First-principles data

BaAl2Si2O8 [P-3], Ga substituting for Si, 1 in 6 by PBE+D3(BJ) (remark: doubtful: it includes the strain energy of another functional's geometry) => substitution energy 5.83 eV
Br1 Cl2 I1 Sr2(11$\bar{2}$0) [R3m], 7.2 Å film by PBE => electron affinity 2.12 eV
S4 Se1 Te3 Zr4, two-dimensional structure by HSE06 => ionization potential 5.19 eV
Ni1 P1 S3 [C2/m], neutral C$_{i}$, 30-atom cell, from the pure elements by PET-OMat-S (machine-learned potential) (remark: doubtful: it includes the strain energy of another functional's geometry) => defect formation energy 2.63 eV
AlCl3 [C2/m] by LDA => volume 20.7 Å³ per atom [observed: volume = 22.09 Å³/atom (diffraction)]
Al2 As1 In2 Sb3 [Amm2] by PBEsol+D3 (remark: doubtful: it includes the strain energy of another functional's geometry) => energy of mixing from Al4AsSb3 and In4AsSb3 in the Amm2 structure 4.998 meV/atom
Ge3 N8 Si3 [Pm], neutral V$_{Ge}$ (site 2 of 3), 28-atom cell by HSEsol => calculated widest gap near the Fermi level 2.267 eV, calculated gap between filled and empty levels 0.784 eV, net spin moment of the cell 4 μB, largest spin moment on one atom 0.730 μB
N2 Nb1 Ta1 [Imm2] by SevenNet-0 (machine-learned potential) => shear modulus (Hill average) 152.5 GPa, Young's modulus (Hill average) 396.2 GPa, Poisson's ratio (Hill average) 0.299